Crystal & Symmetry & Case & Theory & Remark & Highest optical phonon frequency at Γ [cm^-1] & lab value \\
\hline
ZrNa$_{2}$F$_{6}$ & P-62m, #189 & - & GGA-PBEsol & without LO-TO splitting & 496 & - \\
tetragonal scheelite BiVO4 & I41/a & +1% uniaxial strain along [001] & r²SCAN & without LO-TO splitting & 825 & unstrained BiVO4 (monoclinic scheelite (clinobisvanite), C2/c): highest zone-centre phonon 826 cm⁻¹ (powder, Raman spectroscopy) \\
Pd$_{3}$Mg$_{2}$Sb & P-3m1, #164 & - & HSE & without LO-TO splitting & 256 & - \\
PtNbSi$_{2}$ & P4/nmm, #129 & lattice parameters set to NbNiSi$_{2}$ values & r²SCAN & without LO-TO splitting & 418 & - \\